Computed values

r2SCAN+D3(BJ)-ATM run on Cu1 O2 Sr1 in No. 63, (1 0 0)-oriented surface, 3.6 Å film (remark: doubtful) finished: WF = 1.59 eV
DD-RSH-CAM run on Sr1 Te2 in No. 62 finished: computed max. energy gap near E_F = 0.943 eV, computed gap between the highest occupied and lowest unoccupied levels = 0.943 eV
HSE run on ordered In0.75Ga0.25As in No. 160, neutral Ga vacancy (site 1 of 2), 48-atom cell finished: computed gap between the highest occupied and lowest unoccupied levels = 0.000 eV
WC run on Al1 Ru4 Ta2 Ti1 in No. 166, (11-20)-oriented surface, 6.5 Å film (remark: doubtful: it includes the strain energy of another functional's geometry) finished: surface energy per unit area = 2.85 J/m²
BLYP run on Zr5N5O2 in C2/m finished: electronic DOS in a window of about ±0.4 eV centered on the Fermi energy = 0.126 states/eV per atom
r²SCAN run on Mo5 N4 Ti2 V1 in No. 25 finished: electronic DOS in a window of about ±0.4 eV centered on the Fermi energy = 0.525 states/eV per atom
r²SCAN run on Ge3 Sc5 in No. 193, Sb substituting for Sc (8-fold site), 1 in 20 finished: electronic DOS in a window of about ±0.4 eV centered on the Fermi energy = 0.591 states/eV per atom
GGA-PBEsol run on C1 N1, film with its surfaces parallel to the (010) planes, about 11 Å thick, with Si for the outermost C finished: electronic DOS in a window of about ±0.2 eV centered on the Fermi energy = 0.232 states/eV per atom
AM05 run on As1 Sc1 in No. 194, neutral As self-interstitial, 32-atom cell finished: electronic DOS in a window of about ±0.4 eV centered on the Fermi energy = 0.242 states/eV per atom
GGA-PBEsol run on Be1 Hg1 S2 in No. 160, (11-20)-oriented surface, 3.7 Å film finished: valence band maximum below the vacuum level = 6.34 eV
LDA run on UMn4P2 in P42/mnm, (100) surface, 10.4 Å film (remark: doubtful: the cells may be in different spin or electronic states, so their differences needn't come from the stated change) finished: surface energy per unit area = 2.95 J/m²
mBEEF run on Si2 Ti1 in No. 153 finished: electronic DOS in a window of about ±0.4 eV centered on the Fermi energy = 0.389 states/eV per atom
GGA-PBEsol run on Al1 Au2 Ba1 Sn1 in No. 67, Ge substituting for Sn, 1 in 6 finished: electronic DOS in a window of about ±0.4 eV centered on the Fermi energy = 0.485 states/eV per atom
r²SCAN run on Se1 Te2 Y3 in No. 139, (1 1 0)-oriented surface, 5.9 Å film finished: surface energy per unit area = 0.32 J/m²
GGA-PBEsol run on Au2 In1 Y2 in No. 127, neutral Y self-interstitial, 30-atom cell, from the pure elements finished: formation energy E_f = 1.35 eV
LDA run on orthorhombic SiSe2 finished: computed electronic band gap = 1.55 eV [expt.: SiSe2 (phase not stated): band gap 2.4 eV]
optPBE-vdW run on Sc3Ir2Sn in P4/mmm, neutral O interstitial, 24-atom cell finished: electronic DOS in a window of about ±0.4 eV centered on the Fermi energy = 0.446 states/eV per atom
r²SCAN run on Cu1 F5 Hg1 in No. 12 finished: largest local spin magnetic moment μ_spin = 1.128 μB
DSH run on C1 N2 Zn1 in No. 166 finished: computed electronic band gap = 4.53 eV [expt.: C1 N2 Zn1 (I-42d): band gap 4.32 eV (indirect gap)]
r²SCAN run on Li2 N2 U1 in No. 164, neutral Li vacancy, 30-atom cell (remark: doubtful: the cell isn't fully relaxed) finished: electronic DOS in a window of about ±0.4 eV centered on the Fermi energy = 0.412 states/eV per atom, near-E_F spin polarization = 97.78 %, total spin magnetic moment of the cell = 11 μB, largest local spin magnetic moment μ_spin = 1.857 μB
r²SCAN run on YAlGe in I4/mmm, neutral Ge-on-Al antisite, 30-atom cell finished: electronic DOS in a window of about ±0.4 eV centered on the Fermi energy = 0.388 states/eV per atom
BEEF-vdW run on Mn1 Rb2 Se2 in No. 72, Cu substituting for Mn, 1 in 6 (remark: not the ground state) finished: total spin magnetic moment of the cell = 24 μB, largest local spin magnetic moment μ_spin = 4.250 μB
r²SCAN run on Al4 Ba2 Ge1 Si3 in No. 115, neutral Al vacancy (site 1 of 3), 30-atom cell, from the pure elements finished: formation energy E_f = -0.27 eV
OFR2 run on Co1 Ni1 Ru2 in No. 187, (11-20)-oriented surface, 7.8 Å film finished: WF = 4.47 eV
GGA-PBEsol run on Ba2 Bi2 Cd1 in No. 36, (1 0 0)-oriented surface, 7.5 Å film finished: surface energy per unit area = 0.66 J/m²
PET-OMat-S (machine-learned potential) run on Se10 Sn3 Ti2 in No. 2, Sb substituting for Sn (site 2 of 2), 1 in 6 (remark: doubtful: it includes the strain energy of another functional's geometry) finished: substitution energy E_sub = 0.27 eV
HSE run on Ge4 Ti3 Zr2 in No. 14, (1 0 0)-oriented surface, 13.0 Å film (remark: doubtful: it includes the strain energy of another functional's geometry) finished: surface energy per unit area = 1.82 J/m²
MS-B86bl run on Ta5Au in Cmmm, (100) surface, 6.9 Å film finished: electronic DOS in a window of about ±0.2 eV centered on the Fermi energy = 1.030 states/eV per atom
HSE run on S5 Se5 Sn4 Ti1, two-dimensional structure finished: lattice constant a = 3.704 angstrom, b lattice parameter = 16.16 angstrom, distance between the outermost atomic planes = 3.202 angstrom
GGA-PBEsol run on Ge1 Si5 Ta3, film with its surfaces parallel to the (001) planes, about 13 Å thick ({0001} on the underlying hexagonal axes) finished: lattice constant a = 4.791 angstrom, b lattice parameter = 8.311 angstrom, average nearest-neighbor distance ⟨d_NN⟩ = 2.576 angstrom, distance between the outermost atomic planes = 11.31 angstrom
MACE-MPA-0 (machine-learned potential) run on La3RhPt2In3 in P-62m, (10-10) surface, 19.9 Å film finished: surface energy per unit area = 0.91 J/m²
GGA-PBEsol run on Ta3MnRu2 in P4/mmm finished: electronic DOS in a window of about ±0.2 eV centered on the Fermi energy = 0.835 states/eV per atom, Hill shear modulus = 92.77 GPa, isotropic Young's modulus in the Voigt–Reuss–Hill (VRH) scheme = 249.2 GPa, c11 = 439.6 GPa, c12 = 169.1 GPa, c13 = 202.3 GPa